Simulation summary

compound & symmetry & case & method & remark & result & expt. \\
\hline
Mg2 O3 Zn1 & - & (001)-oriented film, about 9 Å thick ({110} on the underlying cubic axes) & hybrid DFT (HSE06) & - & computed lowest direct band-gap energy E$_{dir}$ 2.751 eV & - \\
Pa1 Sb2(100) slab & No. 129 & 4.3 Å film & DFT (PBEsol) & - & DOS within ~0.2 eV of E$_{F}$ 1.008 states/eV per atom & - \\
rock salt ZrN(110) slab & - & 13.0 Å film & PET-OMat-S (machine-learned potential) & - & surface energy 2.3 J/m^2 & - \\
Co1 Fe1 Ni1 Pt1 & No. 99 & - & EAM (force field) & - & V/N 12 Å^3/atom & - \\
TiAl2 & I41/amd & (001) surface, 17.9 Å film & PET-MAD-S 1.6 (machine-learned potential) & - & surface energy 1.7 J/m^2 & - \\
S1 Se1 W1 & No. 156 & Cl at the Se position (Cl$_{Se}$) (site 2 of 4), 1 in 12 & PBE+D3(BJ) & doubtful & substitutional energy 1.0 eV & - \\
Au1 Cu1 Sn2 & No. 58 & - & PET-OMat-S (machine-learned potential) & - & V/N 22 Å^3/atom & - \\
CsPbCl3 & Pnma & - & DFT (PBEsol) & - & V/N 32 Å^3/atom & CsPbCl3 (Pm-3m): volume 35.22 Å³/atom (diffraction) \\
N1 Ta1 & No. 189 & - & DFT (PBE) & - & cell length a 5.223 Å; lattice parameter c 2.922 Å; crystal density 14.06 g/cm³; average nearest-neighbor distance 2.091 Å; shortest nearest-neighbor distance 2.050 Å & a = 5.191, c = 2.906 Å (ε, hexagonal), density 13.8 g/cm³ (ε, hexagonal) \\
beta-Sn3N4 & P63/m & (0001) surface, 3.4 Å film & DFT (PBEsol) & doubtful: the cells may differ in a second way, such as a distortion that only some of them made, so their differences needn't come from the stated change & electron affinity 4.9 eV & - \\
Mg10CdPb & P-62m & - & MACE-MPA-0 (machine-learned potential) & - & single-crystal elastic constant C44 14.90 GPa & - \\
Nb1 S2 Se2 W1 & No. 187 & neutral S vacancy (V$_{S}$), 24-atom cell & PBE+D3(BJ) & - & DOS within ~0.4 eV of E$_{F}$ 0.481 states/eV per atom & - \\
Au2O3 & Fdd2 & (010) surface, 9.6 Å film & DFT (PBEsol) & - & ionization potential 6.6 eV & - \\
MnP-type PdGe & No. 62 & Si at the Ge position (Si$_{Ge}$), 25% Si & DFT (PBEsol) & - & DOS within ~0.4 eV of E$_{F}$ 0.289 states/eV per atom & - \\
PtCuSn2 & P-6m2 & neutral Sn vacancy (next to 6 Pt), 32-atom cell & DFT (PBEsol) & - & DOS within ~0.4 eV of E$_{F}$ 0.406 states/eV per atom & - \\
S1 Se1 Sn1 & No. 156 & - & PBE+D3 & - & computed widest band gap in the vicinity of the Fermi level 0.351 eV; computed energy gap between occupied and unoccupied states 0.351 eV & S1 Se1 Sn1 (alloy, P-3m1): band gap 1.59 eV (nanostructure, diffuse reflectance) \\
Ni1 Si1 V1 & No. 216 & - & DFT (PBEsol) & - & frequency of the lowest Γ-point optical mode (negative values denote imaginary frequencies) 281.8 cm-1 & - \\
InAlAsBi & R3m & - & DFT (PBE) & without LO-TO splitting & highest optical phonon frequency at Γ 326 cm-1 & - \\
GeSeS & Cc & - & DFT (PBE) & doubtful & harmonic average of the effective mass of holes over crystal directions 2.499 m_0 & - \\
S3 Se1 Te2 Zn6 & No. 25 & - & PET-OMAD-S (machine-learned potential) & - & compression modulus 63 GPa & - \\
Co1 Ga2 Zr6 & No. 189 & - & DFT (PBE) & doubtful: it includes the strain energy of another functional's geometry & E$_{f}$ -0.4 eV per atom & - \\
CoCu2 & P-3m1 & - & DFT (PBE) & - & V/N 12 Å^3/atom & - \\
ZrHf2TiO8 & C222 & - & DFT (PBEsol) & doubtful: it includes the strain energy of another functional's geometry & E$_{mix}$ (ref. ZrTi$_{3}$O$_{8}$ and ZrHf$_{3}$O$_{8}$, both C222) 13.05 meV/atom & - \\
Al1 Na1 Si1 & No. 129 & under +0.75% of biaxial strain in the (001) plane & DFT (PBEsol) & - & DOS within ~0.4 eV of E$_{F}$ 0.152 states/eV per atom & - \\
Mo1 N3 Ta1 W1 & No. 156 & Cl at the N position (Cl$_{N}$) (next to 3 Mo and 3 Ta), 1 in 12 & DFT (PBEsol) & - & DOS within ~0.4 eV of E$_{F}$ 0.349 states/eV per atom & - \\
Ag1 Na1 Te1 & No. 129 & neutral interstitial Te (Te$_{i}$), 24-atom cell & HSE06@PBE & - & computed widest band gap in the vicinity of the Fermi level 0.853 eV; computed energy gap between occupied and unoccupied states 0.853 eV & - \\
Pb8 S1 Se3 Te4 & No. 139 & - & PET-MAD-S 1.6 (machine-learned potential) & - & E$_{f}$ -0.6 eV per atom & - \\
As1 Ga2 Sb1 & No. 156 & S at the As position (S$_{As}$) (site 3 of 3), 1 in 9 & DFT (PBEsol) & - & cell length a 4.170 Å; lattice parameter c 20.44 Å; average bond length at the dopant site (4 nearest neighbors) 2.519 Å; relative change in volume per atom 0.223 % & - \\
β-SnF2 & P212121 & (001) surface, 16.5 Å film & DFT (PBE) & doubtful: the cells may differ in a second way, such as a distortion that only some of them made, so their differences needn't come from the stated change & electron affinity 2.3 eV & - \\
Cu5 Ni1 & No. 12 & - & DFT (PBE) & - & DOS within ~0.2 eV of E$_{F}$ 0.421 states/eV per atom & - \\
Zn3Se2S & Imm2 & - & DFT (PBE) & - & cell length a 3.987 Å; lattice parameter b 11.97 Å; lattice parameter c 5.635 Å & - \\
As1 Bi1 Ni2 & No. 187 & - & PET-OMat-S (machine-learned potential) & - & E$_{f}$ -0.1 eV per atom & - \\